First-principles data

In the lab, unstrained Al (Fm-3m) shows a volume of 16.60 Å³/atom (diffraction). MEAM (force field) predicts that face-centered cubic aluminum (-1.2% strain applied along the [111] axis) has a mean atomic volume of 16.5 A^3/atom.